DFT results

ordered Sn0.75Si0.25C (P-43m, no. 215), Vac_C^0, 32-atom supercell, elemental reference states | PBE+D3 (remark: doubtful: it includes the strain energy of another functional's geometry) | formation enthalpy 1.52 eV
ordered PbSe0.5Te0.5(001) surface (P-1, no. 2), 14.5-Å-thick slab | r2SCAN | E_vac − E_VBM 4.24 eV
Sc3In2AlN6 (scandium indium aluminum nitride) (P4mm, no. 99), Vac_In^0 (site 2 of 2), 48-atom supercell, elemental reference states | PBE (remark: doubtful) | formation enthalpy 4.06 eV
alpha-Si3N4 (P31c), Ce substituting for Si (site 2 of 2), 1 in 12 | LDA | lattice parameter a 7.961 Å | c-axis length 5.635 Å | mean dopant-site bond length (CN = 4) 2.144 Å | relative change in mean atomic volume 5.917 %
CdAlInTe4 (I-4), neutral Al-on-In antisite, 35-atom cell, from the pure elements | r2SCAN | formation enthalpy -0.21 eV
Ga2AlAsN2 (Pm, no. 6) | PBEsol | mass density 4.947 g/cm3 | average nearest-neighbour interatomic distance 1.998 Å | mean bond length at the As site for 4-fold coordination 2.382 Å
ordered Mg0.5Zn0.5O (P3m1, no. 156) | PBE (remark: doubtful: it includes the strain energy of another functional's geometry) | formation enthalpy -2.04 eV/atom
W2SSe3 (C2/m), sheet, 2 layers | optB88-vdW | E_vac − E_VBM 5.00 eV
perovskite BaZrS3(001) surface (Pnma, no. 62), 14.1-Å-thick slab | PBE | E_vac − E_CBM 4.62 eV
pyrite-type PtSb2 (Pa-3) | PBEsol | DOS near E_F (about ±0.4 eV) 0.175 states/eV per atom
GaAlNAs(11-20) surface (P3m1, no. 156), 5.3-Å-thick slab | PBEsol | average nearest-neighbour interatomic distance 2.016 Å | film thickness (nucleus to nucleus) 4.539 Å | minimum interatomic distance 1.829 Å
Ga2Al2Se5S (Cm) | PBE (remark: doubtful) | hole effective mass m_h* harmonically averaged over directions 0.972 m0
intermetallic CoAl (R-3m, no. 166), Fe_Co, 1/16 substitution | PBEsol | lattice parameter a 2.680 Å | c-axis length 11.56 Å | mean dopant-site bond length (CN = 12) 2.582 Å | relative change in mean atomic volume 0.390 %
Mg(0001) surface (R-3m, no. 166), 20.8-Å-thick slab | PBEsol | workfunction 3.72 eV [observed: Mg (hcp, P63/mmc): work function = 3.84 eV ((0001) face)]
Sc2CS (R3m), neutral C vacancy, 28-atom cell | PBEsol | net spin magnetic moment per cell 2 Bohr magnetons | max. atomic spin moment m_s 0.290 Bohr magnetons
ordered Mg0.25Cd0.25Zn0.5O(010) surface (Amm2, no. 38), 8.0-Å-thick slab | HSEsol | E_vac − E_VBM 5.62 eV
GeSi3C3Sn(11-20) surface (P3m1, no. 156), 6.8-Å-thick slab | PET-OMAD-S (machine-learned potential) | surface energy γ 1.09 J m-2
wolframite InNbO4(001) surface, 5.2-Å-thick slab | MACE-MPA-0 (machine-learned potential) | surface energy γ 0.96 J m-2
hexagonal diamond Sn (P63/mmc), (10-10) surface, 12.0 Å film, hydrogen-capped | r2SCAN | E_vac − E_CBM 4.00 eV
ordered Ga0.6Al0.4As(010) surface (Cm, no. 8), 8.1-Å-thick slab | HSE06@PBE | computed minimum direct band gap 1.979 eV [observed: Ga0.6Al0.4As (alloy, F-43m): band gap = 1.92 eV (film, 296 K, band-edge photoluminescence peak energy, composition by AES)]
ordered Hf0.5Zr0.5N (P4/mmm, no. 123), Vac_Hf^0, 32-atom simulation cell, -0.8% equibiaxial strain parallel to (001) | SCAN | DOS near E_F (about ±0.4 eV) 0.278 states/eV per atom
Ir2SbAsS2 (P21, no. 4), Te_Sb, 1/4 substitution | PBEsol | substitution energy 0.98 eV
LaB6 (Pm-3m), (111) surface, 9.5 Å film | PBEsol | surface energy γ 1.78 J m-2
matlockite-type BaFCl (P4/nmm), (100) surface, 8.7 Å film | r2SCAN | E_vac − E_VBM 6.60 eV
ordered In0.4Ga0.6As(11-20) surface (R3m, no. 160), 8.2-Å-thick slab | r²SCAN+D3(BJ) | E_vac − E_CBM 3.87 eV
intermetallic CoCuAl2(100) surface (Pmn21, no. 31), 4.1-Å-thick slab | PET-OMat-S (machine-learned potential) | surface energy γ 1.37 J m-2
Fe3Si (iron silicide) (Pm-3m, no. 221), (111) face, 8.3-Å-thick slab | PBE | computed E_g 0.00 eV [observed: bulk Fe3Si (Fm-3m): band gap = 0 eV (metallic, no gap)]
intermetallic ScTaGaAl(110) surface (Pmm2, no. 25), 7.1-Å-thick slab | PBE (remark: doubtful: the k-mesh, or the interpolation on it, may be too coarse) | DOS near E_F (about ±0.2 eV) 0.927 states/eV per atom
HfW5N6 (hafnium tungsten nitride) (P-31m, no. 162), (10-10) face, 13.0-Å-thick slab | PBE | average nearest-neighbour interatomic distance 2.142 Å | film thickness (nucleus to nucleus) 11.38 Å | minimum interatomic distance 2.041 Å
L10 AuCu(110) surface (P4/mmm, no. 123), 12.3-Å-thick slab | LDA | workfunction 5.26 eV
Cu2OSe (P-4m2, no. 115), H_O, -1.6% biaxial strain in the (001) plane (indexed on the ordered cell), 25% H doping | vdW-DF-C09 | DOS near E_F (about ±0.4 eV) 0.418 states/eV per atom
Mg3Zn2CdO6 (P31m), Ga substituting for Zn, 1 in 6 | vdW-DF-C09 (remark: doubtful: it includes the strain energy of another functional's geometry) | substitution energy -0.24 eV